Calculated properties

With BEEF-vdW, we obtain for Zn2MgS2Te (Imm2) a volume per atom of 24.5 A^3/atom.
With PBEsol, we obtain for IrMo3Zr2 (R-3m) a computed electronic band gap of 0.00 eV.
Calculations on ScGaO3 (Pcca) with HSE06 yield a volume per atom of 11.7 A^3/atom.
Calculations on HfTiS2Se2 (P3m1) with r2SCAN+rVV10 yield an E_f of -1.56 eV/atom.
With PBEsol, we obtain for AuK3C4N4 (R3c) an elastic constant C33 of 30.17 GPa, an elastic constant C44 of 4.66 GPa, a ν_VRH of 0.349, a longitudinal sound velocity vl (polycrystalline) of 2.777 km s⁻¹, a transverse sound velocity vt of the polycrystalline aggregate of 1.339 km s⁻¹ and a Debye temperature from elastic constants of 165.1 K.
With PET-OMAD-S (machine-learned potential), we obtain for Pb2Rh (I4/mcm) a volume per atom of 21.6 A^3/atom. In the lab, it shows a volume of 21.64 Å³/atom (diffraction).
With PET-OMAD-S (machine-learned potential), we obtain for Pt4Mg3YSb4 (P-43m) an E_f of -0.79 eV/atom.
With CHGNet 0.3.0 (machine-learned potential), we obtain for face-centered cubic Ag (+0.8% uniaxial strain along [111]) a volume per atom of 18.0 A^3/atom. When unstrained Ag (Fm-3m) is measured, the volume is 17.05 Å³/atom (293 K, diffraction).